| Compound | Space group | System | Functional | Remark | Result | experimental value |
|---|---|---|---|---|---|---|
| YAl3O6 | R3 | uniaxial strain ∥ [0001]: +1.6% | DFT (r2SCAN) | - | lattice parameter a 5.006 Å; cell parameter along the c axis 13.39 Å; mass per unit volume 4.558 g cm⁻³; average distance from each atom to its closest neighbor 1.906 Å; minimum distance from Al to its nearest neighbors 1.853 Å; longest Al bond length in the first coordination shell 1.990 Å | - |
| trigonal Se | P3221 | +1.6% biaxial strain in the (0001) plane | PBE+D3(BJ) | without LO-TO splitting | maximum zone-center phonon frequency (no LO-TO splitting) 206 cm^-1 | unstrained Se (trigonal, P3121): highest zone-centre phonon 237 cm⁻¹ (A1 Raman) |
| TiTa3NbC5 | R3m | - | WC | - | N(E) within ~0.2 eV of E_F 0.294 states/eV per atom | - |
| HfSnS4 | Cm | - | DFT (r2SCAN) | - | calculated lowest direct band-gap energy E_dir 0.962 eV | - |
| α-cobalt sulphate | - | 4.5 GPa | DFT (PBE) | - | longest O bond length in the first coordination shell 1.513 Å; (V − V_0)/V_0 -5.956 % | - |
| magnesium chromate(VI) (MgCrO4) | Cmcm | uniaxial strain ∥ [001]: -1% | optB88-vdW | - | harmonic mean of the directional hole effective masses 2.082 m_e | - |
| MgZnSi2N4 | P21 | -0.75% biaxial strain in the (001) plane | DFT (PBEsol) | - | average electron effective mass 0.36 m_e | - |
| rhombohedral lanthanum aluminum oxide | R-3c | 2 GPa | DFT (PBEsol) | - | calculated lowest direct band-gap energy E_dir 3.953 eV | LaAlO3 (R-3c) at ambient pressure: band gap 5.6 eV (single crystal, optical measurement) |